Calculated properties

DFT-r2SCAN run on cubic Re₄Ca₃Ge₄ (I4̄3m) finished: net magnetization = 0.00 μB/atom
DFT-r2SCAN run on tetragonal CuZr₄Ge (P4/mcc) finished: electrical resistivity due to phonon scattering at 300 K in the direction of highest conductivity, calculated with r²SCAN = 63.79 micro-ohm cm, r2SCAN electrical resistivity anisotropy ratio (max/min) = 2.38, r2SCAN electron-phonon resistivity at 77 K in the Ziman approximation = 18.31 micro-ohm cm, temperature coefficient of the phonon-limited resistivity at 300 K in r2SCAN = 0.354 % per K, τ_Drude (300 K, r2SCAN) = 5.1 fs, plasma energy ħω_p (r2SCAN) = 3.03 eV
DFT-r2SCAN run on orthorhombic MoNbB₂ (Amm2) finished: net magnetization = 0.00 μB/atom
DFT-r2SCAN run on tetragonal BeCu₂GeS₄ (I4̄2m) finished: enthalpy of formation = -0.59 eV per atom
r2SCAN, with a core hole run on SnNb2O6 (C2/c) finished: average O 1s binding energy (core-hole method) = 529.09 eV, range of O 1s core-level binding energies across sites = 0.06 eV
DFT-r2SCAN run on LuInO3 (Ibca), temperature: 300 finished: lattice contribution to the thermal conductivity at 300 K, maximized over direction (Boltzmann equation, r2SCAN functional) = 11.00 W m⁻¹ K⁻¹, average LTC at 300 K excluding isotope scattering, from r2SCAN Boltzmann transport calculations = 10.39 W m⁻¹ K⁻¹, τ_4ph⁻¹/τ_tot⁻¹ for heat-carrying modes (r2SCAN-BTE, T = 300 K) = 2.8 %, thermal-conductivity-weighted median phonon mean free path at 300 K from r2SCAN BTE calculations = 115.0 nm, lattice thermal conductivity along the a axis at 300 K from the Boltzmann transport equation with r2SCAN = 11.00 W m⁻¹ K⁻¹, BTE-calculated b-direction phonon thermal conductivity κph at 300 K in r2SCAN = 10.42 W m⁻¹ K⁻¹
DFT-r2SCAN run on hexagonal ordered Zr₀.₅Ti₀.₅As(101̄1) (P6₃mc) finished: specific surface energy = 1.30 J m-2
r2SCAN with independent particles and HSE06's gap, at long wavelengths run on Ca3AgHf3F20 (P63/m), gap: HSE06, wavelength: 589, thickness: 500 finished: zero-frequency IPA refractive index n(0) = 1.59, IPA birefringence Δn(0) in the static limit = 0.335
DFT-r2SCAN run on Magnéli phase V₅O₉ finished: enthalpy of formation = -2.67 eV per atom [measured: formation enthalpy -2.5025 eV/atom (298 K)]
Boltzmann equation in r2SCAN, with Sn's mass set to 178.5 run on ZnSnN2 (P3m1), temperature: 300, mass of: Sn, mass: 178.5 finished: orientation-averaged phonon thermal conductivity at 300 K from the Boltzmann transport equation using r²SCAN and a modified mass for one element = 7.69 W m⁻¹ K⁻¹, largest eigenvalue of κ_lat (r2SCAN, phonon BTE, T = 300 K, one element's mass altered) = 8.08 W m⁻¹ K⁻¹, κ_lat along the lowest-conductivity axis (T = 300 K, BTE, r²SCAN, mass of one atomic species changed) = 7.50 W m⁻¹ K⁻¹, ratio of κph along the most conductive direction to that along the least conductive at 300 K with one element assigned a different mass (Boltzmann transport, r²SCAN meta-GGA) = 1.08, κ_lat (avg., isotopically pure, 300 K, r2SCAN-BTE, mass of one element modified) = 7.82 W m⁻¹ K⁻¹, mean fractional linewidth ⟨Γ/ω⟩ at T = 300 K from the phonon BTE (r2SCAN, one element assigned a different mass) = 5.18 %
DFT-HSE06 run on trirutile Ta₂MgO₆ finished: net magnetization = 0.00 μB/atom
DFT-HSE06 run on delafossite CuYO₂ (R3̄m) finished: computed Eg = 3.93 eV [measured: CuYO2 (phase not stated): optical gap 3.5 eV]
DFT-r2SCAN run on monoclinic Ni₃Fe₇ (C2/m) finished: maximum local magnetic moment = 2.99 μ_B, Js = 2.23 T, magnitude of the spin polarization at the Fermi level = 60 %, energy of the lowest non-ferromagnetic order relative to the ferromagnetic state = 77 meV per magnetic atom [measured: Fe0.7Ni0.3 (alloy, fcc, Fm-3m): saturation moment per atom 1.16 μB (powder, 5 K, 5 μm single-crystal particles, magnetization curve extrapolation)]
a learned potential, in random cells that it relaxed and DFT didn't run on cubic Laves phase W₂Hf, pair: Hf W finished: MLFF-predicted energy of ordering for MLFF-relaxed structures not relaxed in DFT = 496 meV per atom
DFT-r2SCAN run on PdGa2 (Fm-3m), (331) surface finished: work function = 4.51 eV
r2SCAN+rVV10 run on orthorhombic HgMg₂Te₃ (Imm2), temperature: 300 finished: lattice contribution to the thermal conductivity at 300 K, maximized over direction (Boltzmann equation, r2SCAN functional) = 2.10 W m⁻¹ K⁻¹, average LTC at 300 K excluding isotope scattering, from r2SCAN Boltzmann transport calculations = 1.72 W m⁻¹ K⁻¹, τ_4ph⁻¹/τ_tot⁻¹ for heat-carrying modes (r2SCAN-BTE, T = 300 K) = 27.1 %, thermal-conductivity-weighted median phonon mean free path at 300 K from r2SCAN BTE calculations = 76.3 nm, lattice thermal conductivity along the a axis at 300 K from the Boltzmann transport equation with r2SCAN = 2.10 W m⁻¹ K⁻¹, BTE-calculated b-direction phonon thermal conductivity κph at 300 K in r2SCAN = 1.42 W m⁻¹ K⁻¹
r2SCAN with independent particles and HSE06's gap run on dolomite-type MgSnB₂O₆ finished: Vd = 64.6, spread in the absorption edge across light polarizations = 0.74 eV, high-frequency dielectric constant ε∞ in the independent-particle approximation = 3.02, theoretical maximum solar cell efficiency for a film 500 nm thick = 0.0 %, optical absorption coefficient α at 589 nm = 0.00 per μm
DFT-HSE06 run on Zn3InGaO6 (R3m) finished: largest principal value of the lattice thermal conductivity tensor at 300 K (HSE06, phonon BTE) = 28.77 W m⁻¹ K⁻¹
DFT-r2SCAN run on tetragonal VZrSi (P4/nmm) finished: atomic volume = 16.3 A^3/atom [measured: volume 16.41 Å³/atom (diffraction)]
r2SCAN+rVV10 run on tetragonal ordered Mg₀.₂Hg₀.₈Te(101) (I4̄m2) finished: specific surface energy = 0.34 J m-2
DFT-r2SCAN run on tetragonal RhZr₃(001) (I4̄2m) finished: specific surface energy = 1.79 J m-2
DFT-r2SCAN run on monoclinic Cr₂Ho₂C₃ (C2/m) finished: mass per unit volume = 8.42 g/cm3, ΔE vs. competing phases = -20 meV per atom, DOS at EF = 0.39 per eV per atom
phonons at Γ and the response to a field (r2SCAN+U) run on majindeite (Mo₃Mg₂O₈) finished: εs (AMSET input) = 11.3, effective polar optical phonon energy = 73 meV
DFT-r2SCAN run on rhombohedral InSb₂Te₄ (R3̄m) finished: RMS Fermi velocity vF,rms = 5.46 10⁵ m/s, plasma frequency for light polarized along a = 3.39 eV, Drude plasma frequency for E ∥ b = 3.39 eV, c-axis plasma frequency = 3.91 eV, mean in-plane plasma energy ħω_p from r²SCAN = 3.39 eV
r2SCAN+rVV10 run on anti-K2NiF4-type Sr₄Sb₂O finished: vertical energy gap from the conduction band edge to the next band up = 0.52 eV, minimum energy spacing between the highest and second-highest valence bands near the band edge = 0.00 eV, lowest hole effective mass in any crystal direction = 0.37 m0, highest hole effective mass in any crystal direction = 1.60 m0, depth of the highest opposite-spin valence state below the valence band maximum = 0.00 eV, splitting between the top two valence bands at the VBM = 0.00 eV
DFT-HSE06 run on Mg4ZnSe5 (Cmc21) finished: atomic volume = 25.7 A^3/atom
the Bethe-Salpeter equation for an X-ray absorption spectrum (on r2SCAN's bands) run on trigonal Bi₄GeS₇ (P3̄m1) finished: BSE-calculated cross-section σ at the first peak of the sulfur K-edge NEXAFS spectrum = 0.44 Mb
DFT-r2SCAN run on cubic CdNi₄Yb(311) (F4̄3m) finished: specific surface energy = 1.72 J m-2
r2SCAN+rVV10 run on monoclinic InZnAgS₃ (Cm) finished: net magnetization = 0.00 μB/atom
DFT-r2SCAN run on triclinic PdNi₇Si₈(011̄) (P1̄), non-spin-polarized finished: specific surface energy = 1.79 J m-2
r2SCAN+rVV10 run on orthorhombic NbIBr₃ (Immm) finished: enthalpy of formation = -0.94 eV per atom
AMSET (on r2SCAN's bands) run on orthorhombic AgLi₂PS₄ (Pmn2₁) finished: μn (photodiode) = 14.3 cm²/Vs, mobility μp of holes in the photodiode material = 3.8 cm²/Vs